Calculated properties

| Formula | Space group | Case | measured | Method | Remark | Result |
|---|---|---|---|---|---|---|
| Nb | Fddd | - | - | PBEsol+SOC | - | density of states within about 0.2 eV of the Fermi level 1.133 states/eV per atom; mean Fermi velocity 5.550 10⁵ m/s |
| Zr8Co2CuNi | P422 | - | - | DFT (PBEsol) | without LO-TO splitting | highest zone-center phonon frequency 219 cm⁻¹ |
| Cd2BN2Cl | C2/c | - | - | hybrid DFT (HSE06) | - | volume 17.9 Å³ per atom |
| KGeTaO5 | C2/c | - | - | MACE-MPA-0 (machine-learned potential) | - | bulk modulus 108 GPa |
| CdSnGe2O6 | R3 | - | - | DFT (LDA) | doubtful: it relaxed to a cell whose proportions differ from the given one's by over 8% | volume 12.2 Å³ per atom |
| In6PSb4As | C2 | - | - | DFT (r2SCAN) | - | highest zone-centre vibration of the computed cell 293.8 cm⁻¹; energy of mixing from In6PAs5 and In6PSb5 in the C222 structure 3.830 meV/atom |
| La2Co5PtAl4 | Cmmm | - | - | DFT (PBEsol) | - | mean distance from Co to its 8 nearest neighbours 2.540 Å |
| alpha-BeO | - | at 2 GPa | BeO (P63mc) at ambient pressure: volume 6.90 Å³/atom (diffraction) | PET-OMat-S+D3(BJ) (machine-learned potential) | - | volume 6.8 Å³ per atom |